Calculations on Ba4Zr3TiO12 (I4mm) with r2SCAN yield a heat of formation of -3.54 eV per atom.
With r2SCAN, we obtain for MoW5La36O72 (P-1, No. 2) a heat of formation of -3.49 eV per atom.
Calculations on berdesinskiite (V2TiO5) with r2SCAN+U yield a heat of formation of -2.79 eV per atom.
Calculations on IrCeSi (P213, No. 198) with r2SCAN yield a heat of formation of -1.04 eV per atom.
Calculations on PtNiGe2 (P21/m, No. 11) with r2SCAN yield a heat of formation of -0.38 eV per atom.
With r2SCAN, we obtain for Hf6CN5 (C2/m) a heat of formation of -1.79 eV per atom.
With r2SCAN+rVV10, we obtain for Pb2K2O3 (I213, No. 199) a heat of formation of -1.45 eV per atom.
With rev-vdW-DF2, we obtain for InYTe3 (Cmc21, No. 36) a heat of formation of -0.83 eV per atom.
Calculations on MnCu7Sr16O28 (P1, No. 1) with r2SCAN+U yield a heat of formation of -2.29 eV per atom.
With HSE06, we obtain for LaCrO3 (Pnma) a heat of formation of -3.05 eV per atom. Experiment gives it a formation enthalpy of -1536 kJ/mol (298.15 K, from solid-state cell emf measured at 875-1175 K).
Calculations on Ru48CoW15 (Fmm2, No. 42) with r2SCAN yield a heat of formation of -0.04 eV per atom.
With LDA, we obtain for TaZrC2 (R-3m, No. 166) a heat of formation of -0.86 eV per atom.